First-principles data

1. PbMn2F6 (P-31m), spins ferromagnetic: SCAN+rVV10 magnetic moment 1.1 μB/atom
2. Mn2Fe3Al4 (P-3m1, #164), at 12 GPa: r2SCAN magnetic moment 1.3 μB/atom
3. Ti2VMoSe8 (Cm): HSE06 magnetic moment 0.1 μB/atom
4. CoAu7 (I4/mmm, #139): BEEF-vdW magnetic moment 0.0 μB/atom
5. Ta2CrTe6 (C2/m, #12): rMS-RPBEl magnetic moment 0.3 μB/atom
6. FeCo2Pb (Fm-3m, #225), on the lattice of FeCo2Ga: r2SCAN magnetic moment 1.5 μB/atom
7. cubic BaFeO3 (Pm-3m), +1.2% uniaxial strain along [001]: PBEsol magnetic moment 0.7 μB/atom; vs expt.: unstrained BaFeO3 (cubic perovskite, Pm-3m): saturation moment per atom = 0.7 μB (powder, in a saturating field, magnetisation)
8. InMnVBr6 (P312, #149): r2SCAN magnetic moment 0.8 μB/atom
9. Np2Ni2In (P4/mbm, #127): HSE06 (remark: not the ground state) magnetic moment 1.6 μB/atom
10. LuVO3 (Pnma, #62), at 15 GPa: OFR2 magnetic moment 0.4 μB/atom
11. AgCu4CoSn2 (Pmm2, #25), +1% biaxial strain in the (010) plane: r2SCAN magnetic moment 0.2 μB/atom
12. Co3CuPtNi3 (Fmmm, #69): PBEsol magnetic moment 0.9 μB/atom
13. Cr2PtCu (P4/mmm, #123): PBEsol magnetic moment 0.0 μB/atom
14. Sr2La2NiW2O12 (R-3m), at 20 GPa: PBEsol magnetic moment 0.1 μB/atom; vs expt.: Sr2La2NiW2O12 (R-3) at ambient pressure: saturation moment per atom = 0.1016 μB (powder, 2 K, SQUID saturation magnetization)
15. CrNiGe (P63/mmc): PBEsol (remark: not the ground state) magnetic moment 0.6 μB/atom
16. CoNiCu (I4mm, #107): r2SCAN magnetic moment 0.8 μB/atom